First-principles data

Ca3IrO5 (Pnma) | r2SCAN meta-GGA | calculated min. direct gap 0.31 eV
Zr$_2$TiO$_6$ (No. 15) | HSE06 hybrid DFT | calculated min. direct gap 4.75 eV
Be$_4$AlO$_4$N (No. 166) | r2SCANh | calculated min. direct gap 7.09 eV | mass per unit volume 3.25 g/cm^3 | signed distance to the hull of all other phases (positive above) 77 meV/atom
Hg$_2$MnF$_6$ (No. 14) | r2SCAN+U+rVV10 | calculated min. direct gap 0.31 eV
FeF$_3$ (No. 194) | r2SCAN+U | calculated min. direct gap 3.85 eV
Mg$_4$VO$_5$ (No. 15) | r2SCAN+U | calculated min. direct gap 2.73 eV
DyVO$_4$ (No. 36) | HSE06 hybrid DFT (remark: 4f levels left out) | calculated min. direct gap 3.69 eV [measured: DyVO4 (I41/amd): band gap = 3.65 eV (powder, diffuse reflectance)]
Li17Mg5Mn4N16 (P1) | r2SCANh | calculated min. direct gap 0.97 eV | mass per unit volume 2.69 g/cm^3 | signed distance to the hull of all other phases (positive above) 51 meV/atom
SiF$_4$ (No. 217) | r2SCAN meta-GGA | calculated min. direct gap 9.54 eV
Na$_2$Mn$_2$GeO$_5$ (No. 62) | HSE06 hybrid DFT | calculated min. direct gap 1.88 eV
HC(NH$_2$)$_2$FeS$_2$ (No. 2) | HSE06 hybrid DFT | calculated min. direct gap 2.98 eV
ordered MnSe$_{0.5}$S$_{0.5}$ (No. 51) | HSE06 hybrid DFT | calculated min. direct gap 2.97 eV